Computed values

At the evGW@r2SCAN level, GaN (P4₂/mnm, No. 136) (P = 12 GPa) shows a calculated energy band gap of 3.97 eV. In the lab, GaN (wurtzite, P63mc) at ambient pressure shows a band gap of 3.4 eV (at Γ).
At the HSE06 level, GaAlB2P4 (Pm) (-1.6% biaxial strain in the (100) plane) shows a lattice parameter along the a axis of 6.112 Å, a length of lattice vector b of 3.464 Å, a lattice parameter c of 6.153 Å, a crystallographic density Dx of 3.252 g/cc, a nearest-neighbor distance averaged over all atoms of 2.056 Å and a d_min(P–first shell) of 1.947 Å.
According to PBEsol, AlNbO₄ (I4̄m2, No. 119) has a minimum optical phonon frequency ω_min at the Γ point (imaginary modes negative) of 168.9 1/cm, a κl,avg (300 K) of 14.14 W/(m K), a κL (⊥ c, 300 K) of 16.64 W/(m K), a lattice thermal conductivity parallel to c (300 K) of 9.157 W/(m K), a mean κ_lat of the monoisotopic crystal at T = 300 K of 14.15 W/(m K) and an ε∞ (isotropic average) of 4.991. Experiment gives AlNbO4 (C2/m) a thermal conductivity of 2 W/(m K) (polycrystal, 90.6% dense, 298 K, laser flash with DSC heat capacity).
According to PBEsol, In₂CoSn (P6₃/mmc, No. 194) has a V/N of 19.9 Å³/atom.
At the PBEsol level, PtPdIn (C2/m, No. 12) shows an E_f of -0.47 eV atom⁻¹.
According to AM05, Y₂C₃N₆ (C2/m, No. 12) (under biaxial strain of +1.2% in the (001) plane) has a calculated Eg (direct) of 2.646 eV.
According to HSE06, La₂CuSi (Pmmm, No. 47) has a V/N of 25.2 Å³/atom.
According to vdW-DF-C09, Zr₂ZnN (R3̄m, No. 166) has a calculated energy band gap of 0.00 eV.
According to HSE06, NaAg₃Li₂Sb₂ (P3m1, No. 156) has a DOS near EF (about ±0.4 eV) of 0.035 states/eV per atom.
At the rev-vdW-DF2 level, LiO₂Cl (Cmcm, No. 63) (P = 3 GPa) shows a calculated energy band gap of 1.80 eV.
At the SevenNet-l3i5 (machine-learned potential) level, VAu5 (P2/m) shows an E_f of 0.03 eV atom⁻¹.
According to MACE-MPA-0 (machine-learned potential), TaNb₂N (C2/m, No. 12) has an E_f of -0.61 eV atom⁻¹.
According to r2SCAN, In₂Al₅As₄Bi₃ (R3m, No. 160) has an E_f of -0.26 eV atom⁻¹.
According to r2SCAN, HfNbC₂ (R3̄m, No. 166) (under biaxial strain of +3% in the (112̄0) plane) has a lattice parameter along the a axis of 3.279 Å, a lattice parameter c of 16.29 Å, a crystallographic density Dx of 9.929 g/cc, a nearest-neighbor distance averaged over all atoms of 2.284 Å, a d_min(C–first shell) of 2.272 Å and a longest C–neighbour distance in the first coordination sphere of 2.365 Å.
At the HSE06 level, GeSe (P3m1) shows a calculated Eg (direct) of 1.442 eV. As measured, GeSe (Pnma) has a smallest direct gap of 1.15 eV (single crystal, room-temperature absorption).
At the r2SCAN+D3(BJ) level, Hf2PSe2 (R-3m) shows a V/N of 21.8 Å³/atom.
According to PBEsol, AlPS₂TeSe (P1, No. 1) has a calculated energy band gap of 0.92 eV.
According to HSE03, Cu₂CdSnSe₃S (Cm, No. 8) has a calculated energy band gap of 0.63 eV.
According to r2SCAN, CdS (P4₂/mnm, No. 136) (-3.6% [110] uniaxial strain) has a minimum optical phonon frequency ω_min at the Γ point (imaginary modes negative) of 10.07 1/cm, an ε∞ (isotropic average) of 5.203 and a direction-averaged n(0) of 2.281. In the lab, unstrained CdS (P63mc) shows an electronic permittivity of 5.23. In the lab, unstrained CdS (wurtzite, P63mc) shows a refractive index of 2.529.
At the AM05 level, MgLu₂GeO₆ (R3, No. 146) shows a calculated energy band gap of 3.96 eV.
According to r2SCAN+D3(BJ)-ATM, CuCdAlS3 (Cm) has an electron band mass of 0.21 mₑ.
At the r2SCAN+SOC level, ordered Zr₁.₅Ti₀.₅BiSb (P3m1, No. 156) shows a DOS near EF (about ±0.2 eV) of 0.434 states/eV per atom.
According to PBEsol, FePt₃ (P4/mmm, No. 123) has a calculated energy band gap of 0.00 eV.
At the HSE06+BSE level, diamond (C) (ε_biax = +3% in the (110) plane, all other strains zero) shows a 589 nm refractive index with excitonic contributions included of 2.540. In the lab, unstrained C (diamond, Fd-3m) shows a refractive index of 2.419 (visible).
At the PBEsol level, Ge₃Si₁₁ (R3m, No. 160) (+2.4% [11̄00] uniaxial strain) shows a minimum optical phonon frequency ω_min at the Γ point (imaginary modes negative) of 51.43 1/cm.
At the HSE06 level, AuTi2As3 (P-4m2) shows a DOS near EF (about ±0.2 eV) of 0.361 states/eV per atom.
According to PBEsol, IrGa₂ (P6̄2m, No. 189) has a V/N of 14.7 Å³/atom. As measured, IrGa2 (Cmcm) has a volume of 15.32 Å³/atom (diffraction).
According to r2SCAN, PdCu2In (P4/mmm) has an incompressibility of 141 GPa.
According to optB88-vdW, LaNi₃Cu₂ (P6/mmm, No. 191) has a DOS near EF (about ±0.2 eV) of 0.590 states/eV per atom.
At the PBE0 level, B20 RuSi (under biaxial strain of -3% in the (111) plane) (remark: doubtful) shows a calculated Eg (direct) of 1.334 eV. In experiments on unstrained RuSi (P213), the band gap is 0.26 eV (electrical transport).
According to PBEsol, ordered Cd₀.₅Hg₀.₅O (P6₃/mmc, No. 194) (remark: without LO-TO splitting) has a top zone-centre optical mode of 707 1/cm.
At the r2SCAN level, HfV₂WN₄ (Pmm2, No. 25) (remark: doubtful) shows a λ of 0.184 and an electronic MFP λe (T = 300 K) of 7.910 nm.